{"compound": "lanthanum scandium selenide (LaSc3Se6)", "space_group": "P2_1/m", "method": "perturbation theory (r2SCAN)", "electronic permittivity, as AMSET was given it": 8.9}
{"compound": "manganese metagermanate ilmenite", "method": "r2SCAN+U", "volume [Å³ per atom]": 10.5, "experiment": "MnGeO3 (Pbca): volume 12.20 Å³/atom (diffraction)"}
{"compound": "LiGe2N3", "space_group": "Cmc2_1", "method": "DFT-HSE06", "net moment [μB per atom]": 0.00}
{"compound": "Ag3SbO4", "space_group": "P4_122", "system": "gap: HSE06, wavelength: 589, thickness: 500", "method": "r2SCAN with independent particles and HSE06's gap, where absorption reaches 1 per μm", "remark": "by direct transitions alone, 0.48 eV above the indirect gap", "photon energy at which absorption reaches 1 per μm [eV]": 1.67}
{"compound": "cesium yttrium zinc telluride (CsYZnTe3)", "space_group": "Cmcm", "method": "r2SCAN+rVV10", "bulk modulus [GPa]": 23}
{"compound": "lanthanum bismuthide", "space_group": "Fm-3m", "system": "NSP calculation", "method": "DFT-r2SCAN", "energy of formation [eV per atom]": -1.31, "experiment": "LaBi (NaCl type, Fm-3m): formation enthalpy -53 kcal/mol, or -1.15 eV/atom"}
{"compound": "Zr2GeTe", "space_group": "P6_3/mmc", "method": "DFT-r2SCAN", "shear modulus [GPa]": 47, "Young's modulus [GPa]": 120}
{"compound": "La3Al4Si6", "space_group": "P-3m1", "method": "anisotropic Eliashberg theory in r2SCAN", "superconducting temperature by anisotropic Eliashberg theory in r2SCAN, with any correction for spin-orbit coupling [K]": 0.8}